First-principles data

With PET-MAD-S 1.6+D3(BJ) (machine-learned potential), we obtain for a 2D form of ZrSnS4 (uniaxial strain ε_yy = +3%, y in-plane and ⊥ shortest lattice vector) a lowest optical phonon frequency at Γ (imaginary shown as negative) of 54.79 cm⁻¹.

With PBE+D3(BJ), we obtain for HfSnS2Te2 in P3m1 a calculated bandgap energy of 0.00 eV.

With rev-vdW-DF2, we obtain for CrMoO6 in P2_1/m a shortest Mo–neighbor distance in the first coordination shell of 1.685 Å and a d_max from Mo to its first coordination shell of 1.920 Å.

Calculations on HgZnGa4S8 in C2 (P = 3 GPa) with PBE yield a m_e* of 0.20 m_0.

With PBEsol, we obtain for Mg3Se2Te in P-3m1 a calculated bandgap energy of 0.45 eV.

With PBE+U, we obtain for Fe2Co3O5 in C2/m a total magnetic moment per atom of 1.70 μB per atom.

Calculations on rock-salt TaC in Fm-3m (-3% uniaxial strain along [111]) with PBEsol yield a near-Fermi-level density of states (DOS, window half-width ≈ 0.2 eV) of 0.305 states/eV per atom, a mean Fermi speed of 9.587 10⁵ m/s, a ΔE vs. the undeformed cell of 13.64 meV per atom and a longitudinal stress in uniaxial tension (+) or compression (−) of -13.62 GPa.

Calculations on CoFe in Cmmm (uniaxially strained by +1% along [001], zero transverse strain) with MEAM (force field) yield a ΔE vs. the undeformed cell of 1.402 meV per atom and a longitudinal stress in uniaxial tension (+) or compression (−) of 3.885 GPa.

Calculations on SiO2 (silicon dioxide) in C2 with PBE yield a shortest O–neighbor distance in the first coordination shell of 1.616 Å and a d_max from O to its first coordination shell of 1.652 Å.

With SevenNet-0 (machine-learned potential), we obtain for HfZrO4 (hafnium zirconate) in Pban a formation enthalpy of -3.44 eV atom⁻¹.

With GLLB-SC, we obtain for MgGeAs2 in Pna21 a hole conductivity effective mass (directional harmonic mean) of 0.259 m_0.

With HSE06@PBE, we obtain for a 2D form of Hf3S5Se a calculated direct band gap of 1.971 eV.

Calculations on WNi in P4/mmm (-3.6% biaxial strain in the (001) plane) with PBE (remark: doubtful: the average over energy may be far from the value at the Fermi level itself, and can even change the other way) yield a near-Fermi-level density of states (DOS, window half-width ≈ 0.2 eV) of 1.046 states/eV per atom.

With PET-OMat-S (machine-learned potential), we obtain for MoFeCdAl9 in P-6m2 an elastic constant C44 of 16.03 GPa, a Hill-averaged Poisson ratio of 0.366, a longitudinal sound velocity v_l (polycrystalline) of 4.404 km/s, a transverse wave speed c_T in a polycrystalline solid of 2.023 km/s and a Debye temperature Θ_D from the average sound velocity of 264.7 K.

Calculations on a sheet of GaS (-1.5% uniaxial strain in its plane, at right angles to a shortest lattice vector) with PBE yield a valence band maximum below the vacuum level of 6.14 eV.

With PBEsol, we obtain for FeSb2 (iron diantimonide) in Pnnm (in the RuSb2 lattice) a total magnetic moment per atom of 0.27 μB per atom.

With PET-MAD-S 1.6 (machine-learned potential), we obtain for K3InCl6 in Fm-3m an atomic volume of 31.7 Å³ per atom. In the lab, K3InCl6 (P21/c) shows a volume of 27.65 Å³/atom (295 K, diffraction).

Calculations on ScCN in C2/m with PBEsol yield an atomic volume of 11.3 Å³ per atom.

With B3LYP, we obtain for pyrite-type ruthenium ditelluride ((001) plane strained biaxially by +3%) a calculated direct band gap of 1.447 eV.

With PBEsol, we obtain for Ti3Ru2Al3 in Pmm2 (+1.6% uniaxial deformation along [100]) (remark: doubtful: the run may have ended in a false, metastable or unconverged electronic or spin state) a total magnetic moment per atom of 0.01 μB per atom.

Calculations on BiMnSe3 in C2/m with rev-vdW-DF2 yield a formation enthalpy of -0.30 eV atom⁻¹.

Calculations on NaAgTa2O6 in R3 (at 2 GPa) with PBEsol yield an a of 5.477 Å, a cell length c of 13.65 Å, a density ρ of 8.271 g/cc and an average nearest-neighbor distance of 2.057 Å.

Calculations on WC-type niobium mononitride with r²SCAN yield a formation enthalpy of -1.35 eV atom⁻¹. In the lab, NbN (phase not stated) shows a formation enthalpy of -59 kcal/mol (298 K).

Calculations on Co4PtNi2Al in R-3m with optB88-vdW yield a total magnetic moment per atom of 0.82 μB per atom.

Calculations on HgMnF4 in P-43m (in the InMnF4 lattice) with PBEsol yield a total magnetic moment per atom of 0.00 μB per atom.

With GFN1-xTB (tight binding), we obtain for GaB5N3As3 in P-6m2 (remark: doubtful: it relaxed to a cell whose proportions differ from the given one's by over 8%) a lowest optical phonon frequency at Γ (imaginary shown as negative) of -290.1 cm⁻¹.

With PET-OMat-S (machine-learned potential), we obtain for MnFeCo6 in P4/mmm (+2.4% biaxial strain in the (100) plane) (remark: doubtful) an atomic volume of 10.9 Å³ per atom.

With PBE, we obtain for TaVO4 in Cmmm a density ρ of 7.255 g/cc, an average nearest-neighbor distance of 2.003 Å, an a of 6.617 Å, a unit-cell parameter b of 6.743 Å, a cell length c of 3.035 Å and a mean distance d_avg of the 6 nearest atoms from the V site of 2.022 Å.

With Stillinger-Weber (force field), we obtain for Hg8S3Se3Te2 in P3m1 (remark: without LO-TO splitting) a highest-frequency Γ mode without LO–TO splitting of 333 cm⁻¹.

Calculations on NaLaTi2S6 in Amm2 with LDA (remark: doubtful: it includes the strain energy of another functional's geometry) yield a formation enthalpy of -1.51 eV atom⁻¹.

With r2SCAN+D4, we obtain for B2Te5 in I4/m (remark: doubtful) an ε_∞ (isotropic average) of 14.08 and a long-wavelength index of refraction (isotropic average) of 3.752.

With PET-OMat-S (machine-learned potential), we obtain for Cd3S2Te in P3m1 a bulk modulus of 45 GPa.